Within PET-OMat-S (machine-learned potential), CeCu2Ge2 [I4/mmm] (+0.75% biaxial strain in the (001) plane) is found to have a V/N of 17.7 Å^3/atom. Within PBEsol, anatase titanium dioxide [I4₁/amd, no. 141] ((110) in-plane biaxial strain of -1%) is found to have a V/N of 11.2 Å^3/atom. In the lab, unstrained TiO2 (I41/amd) shows a volume of 11.35 Å³/atom (298 K, diffraction). WMo₂Pt₆ [C2/m, no. 12] (uniaxially strained by -1.6% along [001]) was studied in EAM (force field), where its V/N equals 15.6 Å^3/atom. GeSi₂C₂Sn [P3m1, no. 156] was studied in rVV10, where its V/N equals 16.0 Å^3/atom. Within PET-OMat-S (machine-learned potential), GaAlNSb [R3m, no. 160] is found to have a V/N of 18.4 Å^3/atom. Sr2GaTaO6 [Fm-3m] was studied in PBE, where its V/N equals 12.7 Å^3/atom. As measured, Sr2GaTaO6 (I4/m) has a volume of 12.27 Å³/atom (298 K, diffraction). Within PBE, CdGeAs4P2 [P-6m2] (at 12 GPa) is found to have a V/N of 17.4 Å^3/atom. Within rigid-ion Morse (force field), zirconium titanate [Cm, no. 8] (uniaxially strained by -1.6% along [010]) is found to have a V/N of 13.6 Å^3/atom. Within PET-MAD-S 1.6 (machine-learned potential), Nb₄P₂O [P6̄m2, no. 187] (at p = 8 GPa) is found to have a V/N of 15.1 Å^3/atom. ZrCoBi [F4̄3m, no. 216] (uniaxially strained by -0.5% along [001]) was studied in r2SCAN, where its V/N equals 19.7 Å^3/atom. NbAl5 [P6322] (+0.8% uniaxial strain along [0001]) was studied in AM05, where its V/N equals 16.0 Å^3/atom. Within r2SCAN, MgSn₅O₆ [Cm, no. 8] (uniaxially strained by +1.6% along [010]) is found to have a V/N of 17.6 Å^3/atom. Within GFN1-xTB (tight binding), ST12 germanium is found to have a V/N of 22.4 Å^3/atom. As measured, it has a volume of 20.45 Å³/atom (diffraction). Within PET-OMAD-S (machine-learned potential), Y₂ScAlO₆ [P4/mmm, no. 123] is found to have a V/N of 11.2 Å^3/atom. Within MACE-MPA-0 (machine-learned potential), PbCd2S3 [Cc] (Cc order) is found to have a V/N of 28.9 Å^3/atom. In2AlGaN4 [Cm] was studied in GFN1-xTB (tight binding), where its V/N equals 14.8 Å^3/atom. Within rigid-ion Morse (force field), SnGe₂SiO₈ [Immm, no. 71] is found to have a V/N of 9.7 Å^3/atom. Within SevenNet-0 (machine-learned potential), Ga₂AlBN₄ [Pm, no. 6] is found to have a V/N of 9.8 Å^3/atom. h-boron nitride [P6₃/mmc, no. 194] was studied in vdW-DF2, where its V/N equals 9.5 Å^3/atom. In experiments on it, the volume is 9.04 Å³/atom (diffraction). Within PBE, TbVGe [Pnma] is found to have a V/N of 20.0 Å^3/atom. LaAlTe₃ [I4̄m2, no. 119] was studied in PBE, where its V/N equals 37.6 Å^3/atom. SnGe₁₅ [P3m1, no. 156] was studied in PET-OMat-S (machine-learned potential), where its V/N equals 24.7 Å^3/atom. Within PET-OMAD-S (machine-learned potential), MgZn₅O₆ [P3m1, no. 156] ((0001) in-plane biaxial strain of -1%) is found to have a V/N of 11.7 Å^3/atom. ZrVSi₂ [Pmn2₁, no. 31] was studied in PET-OMAD-S (machine-learned potential), where its V/N equals 15.0 Å^3/atom.